Calculated properties

Formula, Symmetry, Case, Functional, Remark, Result, measured
orthorhombic Al₅Ta₃, "Pmmm, No. 47", (001) plane strained biaxially by +1%, PET-OMat-S (machine-learned potential), -, volume per atom 16.6 Å³ per atom, -
monoclinic MoWS₂Se₂, "Pm, No. 6", (001) plane strained biaxially by -1.5%, PET-OMat-S+D3(BJ) (machine-learned potential), -, volume per atom 18.3 Å³ per atom, -
cubic potassium tantalate (KTaO₃), "Pm3̄m, No. 221", +2.4% biaxial (111) strain at constant perpendicular cell length, DFT (PBE), without LO-TO splitting, highest optical phonon frequency at Γ 467 cm^-1, "unstrained KTaO3 (Pm-3m): highest zone-centre phonon = 546 cm⁻¹ (single crystal, 300 K, hyper-Raman scattering)"
Cu2MoS4, -, sheet, DFT-LDA, -, electron affinity χ 4.67 eV, -
Sr2NbTiO6, P4/mmm, at 16 GPa, DFT (r2SCAN), -, mean density of states in a window of roughly ±0.2 eV centred on EF 0.175 states/eV per atom, -
Mg2Cd2S3Se, Cmmm, -2% biaxial strain in the (010) plane, DFT (PBE), -, longest Cd–X distance (X = first-shell neighbor) 2.791 angstrom; lattice strain Δd/d0 of the (010) planes 1.549 %, -
tetragonal Mn₂Cu₂AsSb, "P4mm, No. 99", -2.4% axial strain in the [001] direction, DFT (PBEsol), not the ground state, average transverse strain 1.290 %, -
trigonal PbSi₅C₆, "P3m1, No. 156", -, PBE0@PBE, -, computed E_gap 1.71 eV, -
ilmenite-type cobalt metastannate, -, -, PBE+U, -, largest local magnetic moment (spin contribution) 2.730 μ_B, -
rhombohedral GaAlIn₂O₆, "R3, No. 146", (0001) plane strained biaxially by -1%, revPBE, -, E(ε) − E(0) 2.807 meV atom⁻¹; mean in-plane normal stress in the tension-positive convention -4.025 GPa, -
monoclinic CoLi₂GeO₄, "P2/m, No. 10", -, DFT (PBE), -, largest local magnetic moment (spin contribution) 2.542 μ_B, -
monoclinic Mg₇HgS₆Se₂, "Cm, No. 8", -, SevenNet-l3i5+D3(BJ) (machine-learned potential), -, volume per atom 23.6 Å³ per atom, -
ZrPtGe, F-43m, -, PET-OMat-S (machine-learned potential), -, volume per atom 19.9 Å³ per atom, "ZrPtGe (Pnma): volume = 16.91 Å³/atom (295 K, diffraction)"
rhombohedral Al₄In₃P₄As₃, "R3m, No. 160", -, GFN1-xTB (tight binding), -, Voigt–Reuss–Hill shear modulus 21.80 GPa; Hill Young's modulus EH 58.73 GPa; elastic stiffness coefficient c11 100.5 GPa; elastic stiffness coefficient c12 49.36 GPa; elastic stiffness coefficient c13 42.88 GPa; elastic stiffness coefficient c33 103.9 GPa, -
MoCrC2Se2, P2/m, -, DFT (PBE), -, mean density of states in a window of roughly ±0.2 eV centred on EF 0.484 states/eV per atom, -
cubic niobium phosphide (NbP), "F4̄3m, No. 216", -, DFT (PBEsol), -, mean density of states in a window of roughly ±0.2 eV centred on EF 1.010 states/eV per atom; Fermi-surface average of vF 3.024 10⁵ m/s; energy per atom referenced to the I41md structure 1083 meV atom⁻¹, -
triclinic VCu₄O₄, "P1̄, No. 2", -, DFT (r2SCAN), -, net magnetization 0.11 μ_B/atom, -
hexagonal MoSeTe, "P6̄m2, No. 187", +2.25% axial strain in the [11̄00] direction, MACE-MPA-0+D3(BJ) (machine-learned potential), -, volume per atom 22.5 Å³ per atom, -
trigonal ZrSi₇C₈, "P3m1, No. 156", -, GFN1-xTB (tight binding), -, volume per atom 12.0 Å³ per atom, -
cubic zinc arsenide (Zn₃As₂), "Ia3̄, No. 206", (001) plane strained biaxially by -1%, PET-OMat-S (machine-learned potential), -, E(ε) − E(0) 0.992 meV atom⁻¹; mean in-plane normal stress in the tension-positive convention -0.757 GPa, -
α-GeTe, R3m, -, hybrid DFT (HSE06), -, computed minimum vertical band gap 0.741 eV, -
PtPdSi, P-62m, -1% biaxial strain in the (0001) plane, DFT (PBE), -, wavenumber of the lowest-lying optical phonon at the Brillouin zone centre (negative if imaginary) 52.90 cm^-1, -
cubic tetramanganese nitride (Mn₄N), "Pm3̄m, No. 221", (111) plane strained biaxially by +2.4%, DFT (PBE), doubtful: it includes the strain energy of another functional's geometry, E(ε) − E(0) -7.320 meV atom⁻¹, -
orthorhombic GeSc₂SeTe₃, "Imm2, No. 44", at 3 gigapascals, AM05, doubtful: the gap is so narrow that the bands may be crossed or inverted, computed minimum vertical band gap 0.118 eV, -